rev-vdW-DF2 run on Th3Si2 (space group P4/mbm) finished: formation enthalpy = -0.7 eV per atom; vs experiment: formation enthalpy -279.6 kJ/mol (298 K)
r2SCAN meta-GGA run on Re3B (space group Cmcm) finished: crystal cohesive energy = 7.31 eV per atom
optB86b-vdW run on cubic cobalt(II,III) oxide finished: C33 = 310 GPa, C44 = 89.4 GPa, C66 = 89.4 GPa
optB86b-vdW run on Cu2 O5 S2 Sc2 Sr3 (space group I4/mmm, #139) finished: volume = 15 Å3/atom; vs experiment: volume 15.42 Å³/atom (diffraction)
PBE0 run on alpha-lithium iridate finished: spin magnetic moment of Ir = 0.52 μB; vs experiment: ordered moment 0.4 μB (for Ir, 5.9 K, neutron powder diffraction)
optB88-vdW run on C15 HfCo₂ finished: spin magnetic moment of Hf = 0.06 μB, spin magnetic moment of Co = 0.37 μB
vdW-DF2 run on rhombohedral chromium tribromide finished: volume = 29 Å3/atom; vs experiment: volume 25.74 Å³/atom (diffraction)
vdW-DF-cx run on Ni3P (space group I-4) finished: net magnetic moment μ = 0.0 μB per atom
r2SCAN with spin-orbit coupling run on Bi1 Cd1 Cl1 O2 (space group P2₁/m, #11), structure from r2SCAN with the rVV10 vdW correction finished: calculated bandgap = 3.4 eV
DFT (PBEsol) run on manganese(II) bromide (MnBr₂) (space group P3̄m1, #164) finished: calculated min. direct gap = 1.82 eV; vs experiment: MnBr2 (P-3m1): band gap 4.4 eV (film, 1 layer, 1.7 K, scanning tunnelling spectroscopy)
revPBE+D3 run on BaLa2ZnO5 (space group I4/mcm) (remark: of the electrons alone, at long wavelengths) finished: optical index n = 2.19, double refraction = 0.0282
vdW-DF2 run on Na3AlF6 (space group P21/c) finished: volume = 12 Å3/atom; vs experiment: volume 11.79 Å³/atom (295 K, diffraction)
DFT (PBE) run on zinc blende beryllium telluride finished: formation enthalpy = -0.4 eV per atom
vdW-DF-cx run on Tl2S (space group R3) finished: lattice parameter a = 12.199 Å, unit-cell edge length c = 17.907 Å; vs experiment: a = 12.12, c = 18.175 Å (X-ray diffraction)
DFT (PBEsol) run on cubic Laves phase GdIr₂ finished: formation enthalpy = -0.8 eV per atom; vs experiment: formation enthalpy -210 kJ/mol (powder, direct synthesis calorimetry)
DFT (PBE) run on Nb3Ir (space group Pm-3n) finished: net magnetic moment μ = 0.0 μB per atom
mBJ run on chalcopyrite TlCuSe₂, r²SCAN-relaxed geometry finished: calculated bandgap = 0.0 eV
DFT-LDA run on double perovskite cesium sodium bismuth chloride finished: volume = 29 Å3/atom; vs experiment: volume 31.87 Å³/atom (298 K, diffraction)
vdW-DF2 run on CsOH (space group Cmc21) finished: volume = 21 Å3/atom
SCAN run on auricupride (Cu₃Au) finished: C33 = 210 GPa, C44 = 76.8 GPa, C66 = 76.8 GPa; vs experiment: C44 66.3 GPa (single crystal)
r2SCAN+D3 run on Ca2AlTaO6 (space group P21/c) finished: volume = 11 Å3/atom
SCAN run on silver tantalate (AgTaO₃) (space group R3c, #161) finished: calculated min. direct gap = 2.55 eV
r2SCAN0 run on tetragonal BaC2 (space group I4/mmm) finished: formation enthalpy = -0.1 eV per atom; vs experiment: formation enthalpy -74.9 kJ/mol (298.15 K)
MS2 run on Hg3 Te4 Tl2 (space group C2/c, #15) finished: lattice parameter a = 12.632 Å, b = 7.417 Å, unit-cell edge length c = 13.661 Å, angle β between lattice vectors a and c = 118.07 °
rVV10 run on Se5 Sn1 Sr2 (space group P2₁2₁2, #18) finished: calculated min. direct gap = 0.82 eV
HSEsol run on lithium triniobate (LiNb₃O₈) (space group P2₁/c, #14) finished: calculated bandgap = 4.7 eV; vs experiment: band gap 3.89 eV (powder, optical absorption edge)
r2SCAN meta-GGA run on phenakite (beryllium silicate) finished: volume = 9 Å3/atom; vs experiment: volume 8.85 Å³/atom (diffraction)
r2SCAN meta-GGA run on 2H-molybdenum diselenide, structure from r2SCAN with the rVV10 vdW correction finished: electronic contribution to the dielectric constant = 12.9; vs experiment: electronic permittivity 17.1 (2H, in the basal plane, infrared reflectivity)
r2SCAN+D3 run on chalcopyrite cadmium silicon arsenide finished: calculated min. direct gap = 1.20 eV; vs experiment: band gap 1.55 eV (chalcopyrite, 298 K, direct)
DFT-LDA run on Ba4Ag3Ge20 (space group Pm-3n) finished: longitudinal velocity of sound = 4.00 km s⁻¹, v_T = 2.02 km s⁻¹, θ_Debye = 238 K; vs experiment: Debye temperature 240 K (type-I clathrate, diffraction, single-crystal XRD ADPs)
r2SCAN meta-GGA run on Cs2 In2 O16 Te6 (space group P1̄, #2) finished: lattice parameter a = 5.831 Å, b = 7.849 Å, unit-cell edge length c = 11.349 Å, α = 79.27 °, angle β between lattice vectors a and c = 89.44 °, lattice angle γ = 70.03 °
HSE06 hybrid DFT run on Lu1 Ni1 Si3 (space group Cmmm, #65) finished: θ_Debye = 493 K